DFT results

AuSbTe2O8 (No. 3); HSE06@PBE; calculated minimum direct band gap: 1.649 eV
Cd3Al2SnO8 (No. 8); HSE03; calculated minimum direct band gap: 2.321 eV
Na2TaNbO6 (No. 146), at 4 GPa; revPBE; calculated minimum direct band gap: 2.965 eV
cubic perovskite barium zirconate, on the lattice of PbZrO3; GW (G₀W₀@PBE); calculated minimum direct band gap: 4.933 eV [experimental value: unstrained BaZrO3 (cubic perovskite, Pm-3m): smallest direct gap 4.86 eV (UV-visible transmittance)]
HfZrS4 (No. 164), -2.4% uniaxial strain along [1-100], other dimensions held; HSE06@PBE; calculated minimum direct band gap: 2.522 eV
Ge2SSe, sheet, +1% biaxial strain in its plane; HSE06@PBE; calculated minimum direct band gap: 1.606 eV
LaBiAl2O6 (No. 44); HSE06@PBE; calculated minimum direct band gap: 4.621 eV
CdZnSSe (No. 25); LDA; calculated minimum direct band gap: 0.708 eV [experimental value: Cd0.5Zn0.5S0.5Se0.5 (wurtzite, P63mc): band gap 2.45 eV (film, 300 K, optical transmission)]